Computed values

compound & space group & system & method & remark & volume [Å³ per atom] & lab value \\
\hline
Hg$_{3}$Zn$_{2}$Se$_{2}$Te$_{3}$ & Imm2 & - & PET-OMat-S (machine-learned potential) & - & 31.2 & - \\
titanium hafnium oxide Ti$_{2}$Hf$_{2}$O$_{7}$ & C2/m & - & DFT (r2SCAN) & - & 13.9 & - \\
YRh$_{2}$Al$_{2}$ intermetallic & I4/mmm & - & MACE-MPA-0 (machine-learned potential) & - & 18.1 & - \\
magnesium zinc selenide MgZn$_{3}$Se$_{4}$ & P-4m2 & - & DFT (PBEsol) & - & 23.3 & - \\
yttrium scandium oxide Y$_{3}$ScO$_{6}$ & R-3 & (10-10) plane strained biaxially by +2.25% & DFT (r2SCAN) & - & 14.5 & - \\
BaLaKS3 & Cmcm & - & DFT (r2SCAN) & doubtful: the cell's symmetry or starting geometry may have kept it from a lower structure & 53.1 & - \\
bismuth oxyselenide (Bi$_{2}$O$_{2}$Se) & I4/mmm & uniaxial strain ε = +1.5% along [100] & DFT-LDA & - & 18.2 & unstrained Bi2O2Se (I4/mmm): volume = 18.49 Å³/atom (diffraction) \\
cesium rubidium potassium chloride CsRbK$_{2}$Cl$_{4}$ & P2/m & - & WC & - & 34.4 & - \\